ordered AlSb0.25As0.75 (P-43m) by PBEsol -> cell length a 5.804 Å
tin molybdenum sulfide SnMoS4 (Cm), nanosheet, 1 layer by PBE+D3(BJ) -> cleavage energy Ecl 0.47 J/m^2
half-Heusler ScAuSn (F-43m), Bi substituting for Sn, 1 in 8 by PBEsol -> calculated energy gap between occupied and unoccupied states 0.000 eV
lithium beryllium lead germanide LiBe2PbGe (P4/nmm) by PET-MAD-S 1.6 (machine-learned potential) -> C44 17.88 GPa
TaVO5 (Pmn21), (100) surface, 9.4 Å film by PBE -> ionization potential 6.56 eV
ordered GaSb0.25As0.75 (P-43m) by PBE -> Voigt–Reuss–Hill shear modulus 35.16 GPa, Hill-averaged Young's modulus 86.96 GPa, ΔH_mix relative to GaSb (F-43m) and GaAs (F-43m) 24.55 meV per atom, Poisson's ratio from the Hill-averaged bulk and shear moduli 0.237, hardness (Vickers, empirical estimate) 5.309 GPa, longitudinal sound velocity vl (polycrystalline) 4.455 km s⁻¹
VAsBr (P3m1), sheet, 2 layers by LDA -> near-Fermi-level density of states (DOS, window half-width ≈ 0.2 eV) 0.894 states/eV per atom, spin polarization near EF 14.17 %, largest single-site spin moment (m_max) 0.684 μ_B
2H-Te2W, nanosheet, 1 layer by SCAN -> E_vac − E_CBM 3.59 eV
ordered Sn2Si0.5Ge0.5N4 (Pm), Al_Sn (site 3 of 4), 25% Al by PBE -> calculated largest spacing between adjacent energy levels near the Fermi level 1.075 eV, calculated energy gap between occupied and unoccupied states 0.000 eV
PbSiGe2 (P3m1), neutral Si-on-Ge antisite (next to 3 Ge and 1 Pb), 32-atom cell by PBE (remark: doubtful) -> near-Fermi-level density of states (DOS, window half-width ≈ 0.4 eV) 0.121 states/eV per atom
ordered Sb2S1.5Se1.5 (P21/m) by r²SCAN+D3(BJ) -> average nearest-neighbor distance for selenium atoms 2.646 Å
ordered MgGe0.5Sn0.25Si0.25N2 (P1) by PBE -> ΔH_mix relative to Mg2GeSiN4 (Pc) and Mg2GeSnN4 (Pc) -0.143 meV per atom
aluminum antimonide AlSb (F-43m), (110)-oriented surface, 6.5 Å film by HSE06 -> ionization potential 5.26 eV [expt.: ionisation energy = 5.22 eV ((110) face)]
hafnium niobium nitride Hf2NbN3 (Immm), (001)-oriented surface, 19.0 Å film by PBEsol -> ⟨dNN⟩ 2.196 Å, z_max − z_min of the slab's atomic positions 17.31 Å, shortest interatomic distance 2.142 Å
(010) ordered Hf0.5Zr0.5O2 surface (P21/m), 7.2 Å film by PBE -> E_vac − E_CBM 2.35 eV
ordered Si0.25Ge0.75 (P3m1), Bi_Si (site 2 of 2), under -0.75% of biaxial strain in the (0001) plane, 12.5% Bi by LDA -> cell length a 3.892 Å, c 13.08 Å, avg. dopant–NN distance (4 neighbors) 2.653 Å, atomic volume change ΔΩ/Ω0 1.358 %
BiO4SSeY3 (Amm2) by TPSS -> calculated bandgap energy 2.14 eV
lanthanum manganese iron germanide LaMnFeGe2 (I-4m2), (100)-oriented surface, 4.1 Å film by PBE -> near-Fermi-level density of states (DOS, window half-width ≈ 0.2 eV) 0.899 states/eV per atom, spin polarization near EF -16.07 %, largest single-site spin moment (m_max) 3.214 μ_B
ordered Bi2S0.5Se2.5 (Pm) by PBE+D3(BJ) -> formation enthalpy -0.40 eV per atom
TiWAgCu2 (I4mm), (110) surface, 7.7 Å film by r2SCAN -> near-Fermi-level density of states (DOS, window half-width ≈ 0.2 eV) 0.879 states/eV per atom
FeNiB2 (Pmn21), (100) surface, 4.6 Å film by r2SCAN (remark: doubtful) -> work function Φ 5.11 eV
BaMg2Bi2 intermetallic (P-3m1), under +1.5% of biaxial strain in the (0001) plane by HSE06 -> calculated largest spacing between adjacent energy levels near the Fermi level 0.880 eV, calculated energy gap between occupied and unoccupied states 0.880 eV
ordered Ba0.5Sr0.5Zr0.5Ti0.5O3 (F-43m) by PBEsol -> Voigt–Reuss–Hill shear modulus 99.66 GPa, Hill-averaged Young's modulus 250.9 GPa, maximum zone-centre vibrational frequency of the computational cell 808.0 1/cm, Poisson's ratio from the Hill-averaged bulk and shear moduli 0.259, longitudinal sound velocity vl (polycrystalline) 7.286 km s⁻¹, shear sound speed (polycrystalline) 4.155 km s⁻¹
BrCs2I5LiSb (Pm) by PET-OMat-S (machine-learned potential) -> maximum zone-centre vibrational frequency of the computational cell 168.9 1/cm
(001) rutile HfO2 surface, 6.4 Å film by PBEsol -> ⟨dNN⟩ 1.954 Å, z_max − z_min of the slab's atomic positions 4.963 Å, shortest interatomic distance 1.931 Å
indium gallium aluminum nitride InGa2Al3N6 (P3m1), neutral Ga_Al (site 3 of 3), 36-atom cell by PBEsol -> average outward relaxation of the first-neighbor shell around the defect 0.047 Å, maximum host-atom displacement 0.051 Å
Na3AgF4 (Pm-3m) by PBE+D3(BJ) (remark: doubtful: it includes the strain energy of another functional's geometry) -> ΔH_mix relative to AgF (Fm-3m) and NaF (Fm-3m) 25.78 meV per atom
TaTi3Si4 (Pmmm), neutral Si vacancy (site 1 of 2), 32-atom cell, from the pure elements by PBEsol -> E_form 2.28 eV
ordered In0.5Ga0.5N (P3m1), neutral N_i, 36-atom cell, from the pure elements by MACE-MPA-0 (machine-learned potential) -> E_form 2.36 eV
cesium potassium zinc selenide Cs3K3ZnSe4 (P63mc) by PBEsol (remark: doubtful: it includes the strain energy of another functional's geometry) -> ΔH_mix relative to K6ZnSe4 (P63mc) and Cs6ZnSe4 (P63mc) 18.41 meV per atom
BP (I-4m2), neutral V_B, under +1.5% of biaxial strain in the (001) plane, 32-atom cell by PBE -> average outward relaxation of the first-neighbor shell around the defect 0.043 Å, maximum host-atom displacement 0.050 Å
β-GaS by r²SCAN+D3(BJ) -> calculated largest spacing between adjacent energy levels near the Fermi level 1.827 eV, calculated energy gap between occupied and unoccupied states 1.827 eV [expt.: band gap = 2.53 eV (beta polytype, hexagonal, 300 K, photomodulated reflectance)]